First-principles data

## orthorhombic perovskite barium titanate, biaxial ε∥ = +2.4%, (100) plane
SevenNet-l3i5 (machine-learned potential) results
remark: without LO-TO splitting
highest phonon wavenumber at q = 0 (without LO–TO splitting): 591 cm-1
measured: unstrained BaTiO3 (Amm2): highest zone-centre phonon 532 cm⁻¹ (Raman scattering)

## BaSrRu₂O₆ (barium strontium ruthenium oxide) [#44]
rev-vdW-DF2 results
remark: doubtful: it includes the strain energy of another functional's geometry
ΔHf: -1.98 eV/atom

## lithium oxide [#225], biaxial ε∥ = +1.2%, (001) plane
r2SCAN+D3(BJ) results
remark: doubtful; without LO-TO splitting
highest phonon wavenumber at q = 0 (without LO–TO splitting): 563 cm-1
measured: unstrained Li2O (antifluorite, Fm-3m): highest zone-centre phonon 520 cm⁻¹ (powder, Raman spectroscopy)

## Tl₂SbBr [#187]
rev-vdW-DF2 results
volume per atom: 42.7 Å³/atom

## GaAl7As8 [C2/m], -1.5% uniaxial strain along [100]
GFN1-xTB (tight binding) results
remark: doubtful: it relaxed to a cell whose proportions differ from the given one's by over 8%
volume per atom: 17.0 Å³/atom

## CsLuS2O8 [C2/m], +0.5% biaxial strain in the (100) plane
PBE+D3(BJ) results
volume per atom: 18.5 Å³/atom

## CuPt-ordered Ga₀.₅Al₀.₅As
SevenNet-0 (machine-learned potential) results
volume per atom: 23.6 Å³/atom

## ZrPtS4, sheet, -0.8% uniaxial strain along a shortest lattice vector
GGA-PBE results
lattice parameter a: 3.603 angstrom
b: 5.964 angstrom
mean nearest-neighbor separation: 2.456 angstrom
thickness between the outermost atoms: 2.990 angstrom
shortest bond length from Zr to its first coordination sphere: 2.564 angstrom
distance from zirconium to the furthest atom in its first coordination sphere: 2.580 angstrom

## Au2Na [Fd-3m]
PET-OMAD-S (machine-learned potential) results
volume per atom: 19.7 Å³/atom
measured: volume 20.16 Å³/atom (diffraction)

## LaBa₂AsO₆ [#225]
SevenNet-0 (machine-learned potential) results
volume per atom: 15.3 Å³/atom

## Fe4Co3Ni [P4/mmm]
RPBE results
remark: doubtful: it includes the strain energy of another functional's geometry
ΔHf: -0.04 eV/atom

## Ag2NiGeO4 [Pmm2], -1% biaxial strain in the (001) plane
GGA-PBEsol results
distance from oxygen to the furthest atom in its first coordination sphere: 2.000 angstrom
out-of-plane strain ε⊥ for the (001) orientation: 1.386 %

## Mn₂ZnTe₃ (manganese zinc telluride) [#164], -1.5% [0001] uniaxial strain, lateral dimensions fixed
r2SCAN meta-GGA results
magnetization M: 1.51 μB per atom

## BiVS4 [P-6m2]
DFT-LDA results
magnetization M: 0.10 μB per atom

## Ruddlesden-Popper ZrSr₂O₄ [#139]
GGA-PBE results
calculated direct band gap: 3.372 eV

## CrSi2 [P6422], -2.4% uniaxial strain along [0001]
HSE06 hybrid DFT results
calculated direct band gap: 1.573 eV
measured: unstrained CrSi2 (P6222): smallest direct gap 0.67 eV (optical absorption)

## ordered In₁.₅Ga₀.₅O₃ [#146], biaxial ε∥ = +2.4%, (0001) plane
HSEsol results
calculated direct band gap: 2.454 eV

## BC₂N [#25]
SevenNet-0+D3(BJ) (machine-learned potential) results
remark: without LO-TO splitting
highest phonon wavenumber at q = 0 (without LO–TO splitting): 1117 cm-1

## intermetallic Ru₂PtNi [#10], under 6 GPa pressure
optB88-vdW results
DOS near EF (about ±0.2 eV): 1.527 states/eV per atom
average Fermi velocity: 3.083 10⁵ m/s

## lanthanum hexaboride [#221]
GGA-PBEsol results
volume per atom: 10.1 Å³/atom
measured: volume 10.26 Å³/atom (diffraction)

## TaNb2C3 [P-6m2], on the lattice of TaNb2N3
r2SCAN meta-GGA results
DOS near EF (about ±0.2 eV): 0.674 states/eV per atom

## HfZrTiN₃ (hafnium zirconium titanium nitride) [#156]
GGA-PBEsol results
remark: doubtful: it includes the strain energy of another functional's geometry
ΔHf: -1.93 eV/atom

## Cu3In [Pm-3m]
GGA-PBE results
volume per atom: 14.4 Å³/atom

## ordered Zr₀.₅Hf₀.₅O₂ [#14], -2.25% [001] uniaxial strain
MACE-MPA-0+D3(BJ) (machine-learned potential) results
lowest optical phonon frequency at Γ (imaginary shown as negative): 83.38 cm-1